DFT results

PdCu₄ (I4/m) (uniaxial [001] strain of +2.25%) was studied in DFT (r2SCAN), where its electronic density of states near the Fermi level (within about 0.2 eV) equals 0.306 states/eV per atom, its strain-induced change in total energy equals 1.552 meV/atom and its tension-positive uniaxial stress equals 1.866 GPa.
Ni₃Ge (P6₃/mmc) was studied in DFT (PBEsol), where its electronic density of states near the Fermi level (within about 0.2 eV) equals 0.682 states/eV per atom.
AlB2-type hafnium diboride was studied in WC, where its electronic density of states near the Fermi level (within about 0.4 eV) equals 0.101 states/eV per atom.
CaPtP (I4₁md) was studied in DFT (r2SCAN), where its mass density equals 7.544 g/cm³, its average distance from each atom to its closest neighbor equals 2.599 angstrom, its a-axis lattice constant equals 4.066 angstrom, its cell length c equals 14.17 angstrom and its average nearest-neighbor distance at the 3-coordinate Pt site equals 2.355 angstrom.
GdZn₂Al₂ (I4/mmm) was studied in DFT (r2SCAN), where its electronic density of states near the Fermi level (within about 0.2 eV) equals 0.248 states/eV per atom, its spin polarisation of the electronic states near the Fermi level equals -24.26 %, its Voigt–Reuss–Hill shear modulus equals 55.59 GPa, its E_VRH equals 137.7 GPa, its stiffness matrix element C11 equals 153.9 GPa and its stiffness matrix element C12 equals 39.70 GPa.
Within B3PW91, Cd2STe (Pmn21) (at 1.5 GPa) is found to have a calculated energy band gap of 1.57 eV.
Within DFT (r2SCAN), ScZr3 (P4/mmm) is found to have a mass density of 5.589 g/cm³, an average distance from each atom to its closest neighbor of 3.174 angstrom, an a-axis lattice constant of 3.174 angstrom, a cell length c of 9.398 angstrom and an average nearest-neighbor distance at the 12-coordinate Sc site of 3.260 angstrom.
Cd4MgS4Se (R3m) (+2.4% biaxial strain in the (11-20) plane) was studied in DFT (PBEsol) (remark: without LO-TO splitting), where its top zone-centre optical mode equals 346 cm-1.
barium metaniobate (BaNb₂O₆) (P4/mmm) was studied in DFT (PBEsol), where its mean atomic volume equals 14.0 Å³/atom. Experimentally, BaNb2O6 (P21/c) has a volume of 13.86 Å³/atom (diffraction).
Within DFT (PBEsol), NaZn₂AlS₄ (I4̄2m) is found to have a ΔEf of -0.97 eV atom⁻¹.
Al₅P₄As (R3m) was studied in DFT (r2SCAN), where its ΔEf equals -0.72 eV atom⁻¹.
Within PBEsol+DMFT, VPtTe₄ (P3̄m1) is found to have a maximum PM-phase persistent d-shell moment of 2.067 Bohr magnetons and a highest instantaneous on-site magnetic moment of the d electrons of 2.571 Bohr magnetons.